{"formula": "HgTe (mercury telluride)", "case": "film, in (110) orientation,, ~7 Å thick, outermost Te replaced by S", "xc": "PBEsol+D3(BJ)", "VBM depth below vacuum [eV]": 5.62}
{"formula": "InGaAsSb", "sg": "R3m", "case": "(11-20) surface, 8.5 Å film", "xc": "RPBE", "VBM depth below vacuum [eV]": 4.54}
{"formula": "corundum-type In2O3", "sg": "R-3c", "case": "(0001) surface, 14.5 Å film", "xc": "GGA-PBEsol", "VBM depth below vacuum [eV]": 6.39, "experiment": "In2O3 (Ia-3): ionisation energy = 8.15 eV"}
{"formula": "orthorhombic ordered W0.5Mo0.5Te2", "sg": "Pmmn, orthorhombic", "case": "free-standing 2D crystal, 2 monolayers", "xc": "rev-vdW-DF2", "VBM depth below vacuum [eV]": 4.97}
{"formula": "2H β-GaSe", "case": "free-standing 2D crystal, 1 ML", "xc": "r2SCAN+D3(BJ)", "VBM depth below vacuum [eV]": 6.09, "experiment": "GaSe (P-6m2): ionisation energy = 5.4 eV (ultraviolet photoemission in ultrahigh vacuum)"}
{"formula": "(11-20) rhombohedral ordered Zn0.5Hg0.5Te surface", "sg": "R3m, rhombohedral", "case": "slab thickness = 9.0 Å", "xc": "GGA-PBE", "VBM depth below vacuum [eV]": 5.13}
{"formula": "(11-20) rhombohedral Hg4CdSeTe4 surface", "sg": "R3m, rhombohedral", "case": "slab thickness = 6.8 Å", "xc": "r2SCAN+rVV10", "VBM depth below vacuum [eV]": 5.21}
{"formula": "ZrPI", "case": "neutral Zr vacancy in a sheet, 36-atom cell", "xc": "PBE0@PBE", "remark": "doubtful", "VBM depth below vacuum [eV]": 5.64}
{"formula": "Ti3Pt3Ge2Si", "sg": "I-4m2", "case": "(100) surface, 8.4 Å film", "xc": "GGA-PBE", "VBM depth below vacuum [eV]": 4.26}
{"formula": "(100) orthorhombic Hg2ZnTeS2 surface", "sg": "Imm2, orthorhombic", "case": "slab thickness = 8.6 Å", "xc": "r2SCAN+D3(BJ)-ATM", "VBM depth below vacuum [eV]": 5.74}
{"formula": "(0001) phenacite-type Ge3N4 surface", "case": "slab thickness = 6.2 Å", "xc": "GGA-PBE", "VBM depth below vacuum [eV]": 6.22}
{"formula": "hafnon (HfSiO4)", "case": "(110) surface, slab thickness = 7.0 Å", "xc": "GGA-PBEsol", "VBM depth below vacuum [eV]": 7.87}
{"formula": "(010) monoclinic LiBO2 surface", "case": "slab thickness = 4.4 Å", "xc": "r²SCAN", "VBM depth below vacuum [eV]": 7.78}
{"formula": "(110) zincblende CdS surface", "sg": "F-43m, cubic", "case": "slab thickness = 4.2 Å", "xc": "GGA-PBE", "VBM depth below vacuum [eV]": 5.99, "experiment": "CdS (phase not stated): ionisation energy = 6.7 eV (single crystal, (110) face, 1x1 surface)"}
{"formula": "Ga6Se5S", "case": "sheet", "xc": "PBE0@PBE", "remark": "doubtful", "VBM depth below vacuum [eV]": 6.81}
{"formula": "(10-10) wurtzite MgTe surface", "sg": "P63mc, hexagonal", "case": "slab thickness = 4.0 Å", "xc": "LDA", "VBM depth below vacuum [eV]": 6.09}
{"formula": "As4P3I3", "case": "free-standing 2D crystal", "xc": "GGA-PBE", "remark": "doubtful", "VBM depth below vacuum [eV]": 5.33}
{"formula": "(11-20) trigonal ordered In0.5Ga0.5P surface", "sg": "P3m1, trigonal", "case": "slab thickness = 10.0 Å", "xc": "HSE", "VBM depth below vacuum [eV]": 5.70}
{"formula": "zinc-blende CuCl", "sg": "F-43m", "case": "(110) surface, 9.4 Å film", "xc": "GGA-PBE", "VBM depth below vacuum [eV]": 5.43}
{"formula": "ordered Zr0.5Ti0.5O2", "case": "film, in (100) orientation,, ~10 Å thick, outermost O replaced by S", "xc": "GGA-PBE", "VBM depth below vacuum [eV]": 7.30}
{"formula": "rhombohedral Bi2Te3 (bismuth telluride)", "sg": "R-3m, rhombohedral", "case": "free-standing 2D crystal, 2 monolayers", "xc": "r2SCAN+D4", "VBM depth below vacuum [eV]": 5.10, "experiment": "Bi2Te3 (R-3m): ionisation energy = 5.3 eV (photoemission threshold)"}
{"formula": "(110) monoclinic ordered PbSe0.8Te0.2 surface", "sg": "C2/m, monoclinic", "case": "slab thickness = 8.2 Å", "xc": "HSE06@PBE", "VBM depth below vacuum [eV]": 4.89}
{"formula": "monoclinic BiSbTe3", "sg": "P21/m, monoclinic", "case": "free-standing 2D crystal, 2 monolayers", "xc": "LDA", "VBM depth below vacuum [eV]": 5.08}
{"formula": "cubic KI (potassium iodide)", "sg": "Fm-3m, cubic", "case": "(001) surface, slab thickness = 14.0 Å", "xc": "HSE06@PBE", "VBM depth below vacuum [eV]": 6.38, "experiment": "KI (Fm-3m): ionisation energy = 7.3 eV (photoemission threshold)"}